Cu2HgPbS4 (I-42m), -1% biaxial strain in the (001) plane by HSE06 hybrid DFT => ΔE vs. the undeformed cell 1.046 meV atom⁻¹, average of the two in-plane principal stresses (tension taken as positive) -0.723 GPa
NiCu2Zn (P4/mmm) by GGA-PBEsol => computed energy gap 0.00 eV
β-cristobalite SiO2 (I-42d), +2.4% shear strain between [110] and [001] by r2SCANh => computed smallest direct gap 7.409 eV [observed: unstrained SiO2 (P42/mnm): optical gap 8.75 eV (single crystal, 290 K, optical absorption threshold)]
Ti3ReNi2 (P4/mmm), -1.5% uniaxial strain along [100] by r2SCAN meta-GGA => mean atomic volume 13.9 A^3/atom